Simulation summary

BiVO2(SeO3)2 in P21/c / DFT-r2SCAN / atomic volume: 13.9 Å³/atom; vs measured: volume = 13.71 Å³/atom (293 K, diffraction)
BiCuOSe (bismuth copper selenium oxide) in P4/nmm, tetragonal / B3LYP / atomic volume: 18.3 Å³/atom
EuPd2Si2 (europium palladium silicide) in I4/mmm, tetragonal / HSEsol / atomic volume: 17.6 Å³/atom
delafossite silver indium oxide / DFT-PBEsol / atomic volume: 14.6 Å³/atom; vs measured: volume = 14.63 Å³/atom (diffraction)
ScAu in Pm-3m / vdW-DF3-opt2 / atomic volume: 19.2 Å³/atom; vs measured: volume = 19.14 Å³/atom (diffraction)
SrMg3SiN4 in I4_1/a, tetragonal / HSEsol / atomic volume: 12.2 Å³/atom; vs measured: volume = 12.40 Å³/atom (293 K, diffraction)
kagome metal CsTi3Bi5 / DFT-HSE06 / atomic volume: 31.7 Å³/atom
cubic GaV4Se8 / HSE06+D3 / atomic volume: 19.9 Å³/atom; vs measured: volume = 20.02 Å³/atom (diffraction)
orthorhombic plumbous chloride / vdW-DF-cx / atomic volume: 25.6 Å³/atom; vs measured: volume = 25.91 Å³/atom (diffraction)
SbF3 (Swarts reagent) in Ama2, orthorhombic / HSEsol / atomic volume: 16.4 Å³/atom; vs measured: volume = 16.76 Å³/atom (diffraction)
Sc5Pb3 in P63/mcm / revPBE / atomic volume: 25.2 Å³/atom; vs measured: volume = 23.90 Å³/atom (diffraction)
NaBa4Sb3O12 in Im-3m / r2SCAN0 / atomic volume: 14.0 Å³/atom; vs measured: volume = 14.18 Å³/atom (298 K, diffraction)
bcc elemental lithium / HSEsol / atomic volume: 20.7 Å³/atom; vs measured: volume = 21.61 Å³/atom (293 K, diffraction)
Zr-Ga compound Zr2Ga in I4/mcm, tetragonal / LAK / atomic volume: 21.5 Å³/atom; vs measured: volume = 20.39 Å³/atom (diffraction)
1T-TiTe2 in P-3m1 / BLYP (remark: it relaxed far from the starting structure) / atomic volume: 57.9 Å³/atom; vs measured: volume = 26.76 Å³/atom (diffraction)
PbSiO3 (lead(II) metasilicate) in P2/c, monoclinic / MS2 / atomic volume: 14.8 Å³/atom; vs measured: volume = 14.79 Å³/atom (diffraction)
orthorhombic CsPbBr3 in Pnma / HSE06+D3 / atomic volume: 38.6 Å³/atom; vs measured: volume = 39.66 Å³/atom (293 K, diffraction)
Nb (columbium) / DFT (LDA) / atomic volume: 17.1 Å³/atom; vs measured: volume = 18.56 Å³/atom (diffraction)
Heusler Mn2VAl / PET-OMATPES (a learned potential that was trained on r2SCAN), at its own relaxed structure and not DFT's / atomic volume: 13.9 Å³/atom
MnPd in Pm-3m / DFT (LDA) / atomic volume: 13.2 Å³/atom; vs measured: volume = 15.63 Å³/atom (diffraction)
half-Heusler YNiSb / DFT-r2SCAN / atomic volume: 21.2 Å³/atom; vs measured: volume = 20.96 Å³/atom (diffraction)
Ag2MoO4 (silver orthomolybdate) in Fd-3m, cubic / AM05 / atomic volume: 14.2 Å³/atom; vs measured: volume = 14.45 Å³/atom (298 K, diffraction)
vanadium aluminium carbide MAX phase in P6_3/mmc, hexagonal / HSEsol / atomic volume: 11.4 Å³/atom
NaCl-type lanthanum monosulphide / optB86b-vdW / atomic volume: 25.0 Å³/atom; vs measured: volume = 25.08 Å³/atom (diffraction)